Calculated properties

Q: What does r2SCAN meta-GGA give for CdAsP [I2_12_12_1]?
A: The rms displacement at 298 K (P, a) is 0.092 Å, the rms displacement at 298 K (P, b) is 0.097 Å and the rms displacement at 298 K (P, c) is 0.095 Å.

Task: estimate the r2SCAN meta-GGA result for the 193Ir Mössbauer parameters of Sn4CuIr2 [R-3m].
Answer: quadrupole splitting (Ir) -1.82 mm/s, field gradient Vzz (Ir) -11.8 ×10²¹ V/m² and field gradient's asymmetry (Ir) 0.00

Task: estimate the r2SCAN meta-GGA result for Al2SrSb2O7 [R32].
Answer: rms displacement at 298 K (Sr, c) 0.094 Å, rms displacement at 298 K (Sr, perpendicular to c) 0.101 Å, rms displacement at 298 K (Al, c) 0.095 Å, rms displacement at 298 K (Al, perpendicular to c) 0.083 Å, rms displacement at 298 K (Sb, c) 0.090 Å and rms displacement at 298 K (Sb, perpendicular to c) 0.090 Å

Q: What does r2SCAN+SOC give for CuPd2Ni8 [P-1]?
A: The magnetic anisotropy field is 1.0 T.

Task: estimate the r2SCAN with HSE06 band edges result for a Ca_Na center in NaCaSiO4H [P2_1].
Answer: transition level above valence band (+1/-1) 4.71 eV and transition level below conduction band (+1/-1) 1.58 eV

Task: estimate the HSE06 hybrid DFT result for a B_Si center in orthorhombic dicalcium silicide.
Answer: transition level above valence band (0/-1) 0.37 eV and transition level below conduction band (0/-1) 0.34 eV

Task: estimate the HSE06 hybrid DFT result for Ba2Ag2CoO2Se2 [I4/mmm].
Answer: computed least direct gap 1.89 eV
Experimentally, it has a band gap of 1.49 eV (optical).

Q: What does HSE06+SOC give for valence-band holes in Os3MgB4 [Cmcm]?
A: The Seebeck coefficient at 600 K (doping 1e+18 per cm³) is -2 μV/K, the Seebeck coefficient at 600 K (doping 1e+19 per cm³) is -2 μV/K, the Seebeck coefficient at 600 K (doping 1e+20 per cm³) is -2 μV/K and the Seebeck coefficient at 600 K (doping 1e+21 per cm³) is -8 μV/K.

Task: estimate the HSE06 hybrid DFT result for MoPdAgO5 [C2/c].
Answer: sizes of the largest moments within atomic spheres (O) 0.55 μB, sizes of the largest moments within atomic spheres (Pd) 0.29 μB and sizes of the largest moments within atomic spheres (Ag) 0.23 μB

Q: What does r2SCAN meta-GGA give for Al2Pt2NiCoTi2 [P-4m2]?
A: The field gradient's asymmetry (Ti) is 0.09, the field gradient Vzz (Co) is -0.45 ×10²¹ V/m² and the field gradient's asymmetry (Co) is 0.19.

Q: What does r2SCAN+SOC give for Mn2RhZn [F-43m]?
A: The orbital moments (spins along [1 −1 1], Rh) is 0.008 μB and the orbital moments (spins along [110], Rh) is 0.012 μB.

Task: estimate the r2SCAN+rVV10 result for the In2Se3-oct/molybdenum trioxide vdW heterojunction (remark: unreliable, as it has next to no gap).
Answer: spacing 2.919 Å and interface dipole -0.048 eV

Q: What does r2SCAN meta-GGA give for ScAlIrO6 [P-31c]?
A: The computed band gap is 0.66 eV.

Task: estimate the r2SCAN+rVV10 with HSE06 band edges result for the tetragonal germanium dioxide (100)/lead selenide (100) heterojunction (remark: this method missed its lab check).
Answer: conduction offset (film less substrate) -0.48 eV

Q: What does r2SCAN meta-GGA give for Bi7O20P4 [P-1]?
A: The electrons per atom (filled shells, Bi 6s) is 1.8, the band centre from the valence band top (filled shells, Bi 6s) is -10.63 eV, the electrons per atom (filled shells, Bi 6p) is 1.3, the band centre from the valence band top (filled shells, Bi 6p) is -6.12 eV, the electrons per atom (filled shells, P 3p) is 1.0 and the band centre from the valence band top (filled shells, P 3p) is -7.83 eV.

Task: estimate the r2SCAN+SOC result for Au4AgTi [Pmmm].
Answer: orbital moments (spins along c, Ti) 0.047 μB and orbital moments (spins along b, Ti) 0.035 μB

Q: What does r2SCAN+SOC give for CuHf2Ge4 [Cmcm] (remark: The undoped crystal's own electrons and holes change the coefficient by 10 μV/K or more up to 10²¹ per cm³ at 300 K, up to 10²¹ at 600 K and up to 10²¹ at 900 K, and the second set's often at heavier doping and lower temperature too. Those values hang on the overlap, and on giving electrons and holes the same relaxation time)?
A: The undoped Seebeck coefficient (c, 300 K) is 5 μV/K, the undoped Seebeck coefficient (c, 600 K) is 7 μV/K and the undoped Seebeck coefficient (c, 900 K) is 7 μV/K.

Task: estimate the HSE06 hybrid DFT result for Al vacancy in Ag2Al2SeS3 [C2].
Answer: transition level above valence band (+1/-1) 1.04 eV and transition level below conduction band (+1/-1) 1.87 eV

Task: estimate the r2SCAN with HSE06 band edges result for a Nb_Ti center in ordered PbZr0.2Ti0.8O3 [Cmm2] (4e position (0, 0.1, 0.45), grown under conditions most conducive to this defect) (remark: further charges may be stable).
Answer: formation energy with Fermi level in mid gap -0.22 eV

Task: estimate the r2SCAN meta-GGA result for Heusler SnNiRh2.
Answer: computed band gap with spin-orbit coupling 0.00 eV

Q: What does r2SCAN+rVV10 give for the 197Au Mössbauer parameters of AlAuTe2 [Cc]?
A: The quadrupole splitting (Au) is 4.09 mm/s, the field gradient Vzz (Au) is 38.0 ×10²¹ V/m² and the field gradient's asymmetry (Au) is 0.29.

Q: What does r2SCAN+rVV10 with HSE06 band edges give for the iridium (110)/bismuth oxide (10-1) contact (remark: this method failed a lab check: a barrier's change between two metals on one substrate)?
A: The electron barrier is 1.26 eV.

Q: What does r2SCAN meta-GGA give for Ni6CoFe2Y3 [R-3m]?
A: The field gradient Vzz (Fe) is -6.09 ×10²¹ V/m², the field gradient's asymmetry (Fe) is 0.00, the field gradient Vzz (Co) is 2.91 ×10²¹ V/m², the field gradient's asymmetry (Co) is 0.00, the quadrupole coupling size (Co) is 29.6 MHz and the highest NQR line (Co) is 6.33 MHz.

Task: estimate the HSE06 hybrid DFT result for Pu2CN4 [P-3m1].
Answer: computed band gap 1.54 eV

Task: estimate the r2SCAN with HSE06 band edges result for a Nb_Zr center in SrZrF6 (strontium hexafluorozirconate) [Cmme].
Answer: classical barrier to nonradiative capture (hole capture at charge 0) 3.29 eV

Task: estimate the r2SCAN meta-GGA result for NbY3O7 [C222_1].
Answer: electron polaron mass 3.8 m_e

Q: What does r2SCAN with HSE06 band edges give for a Sb_Sn center in Sn2O(SO4) (tin(II) oxysulfate) [P-42_1c] (8e position (0.01, 0.16, 0.13), grown under conditions most conducive to this defect) (remark: further charges may be stable)?
A: The formation energy with Fermi level in mid gap is 0.30 eV.

Task: estimate the r2SCAN+rVV10 shifted to the HSE06 gap result for C32H16Cl2GeN8 [P-1].
Answer: efficiency of an ideal solar cell 0.5 μm thick by direct absorption 21.4 %

Task: estimate the r2SCAN+rVV10 result for HgGeSe [P3m1].
Answer: field gradient Vzz (Hg) -2.60 ×10²¹ V/m², field gradient's asymmetry (Hg) 0.00, quadrupole coupling size (Hg) 24.3 MHz and highest NQR line (Hg) 12.2 MHz

Q: What does r2SCAN with HSE06 band edges give for a Zr_i center in cubic perovskite barium zirconate?
A: The transition level above valence band (+3/+2) is 3.96 eV, the transition level below conduction band (+3/+2) is 0.73 eV, the transition level above valence band (+2/0) is 4.00 eV and the transition level below conduction band (+2/0) is 0.69 eV.

Task: estimate the HSE06 with a spin-orbit shift result for the bismuth selenide/indium monoselenide vdW heterojunction.
Answer: computed lower sheet's gap 2.388 eV and computed upper sheet's gap 0.792 eV

Q: What does r2SCAN with HSE06 band edges give for a Mn_Ga center in Ga3AgAs2Se2 [P-4m2] (2f (0.5, 0.5, 0.26), growth limit minimizing the defect's ΔHf)?
A: The formation energy with Fermi level at valence band top (charge 0) is 0.81 eV and the formation energy with Fermi level at valence band top (charge -1) is 1.10 eV.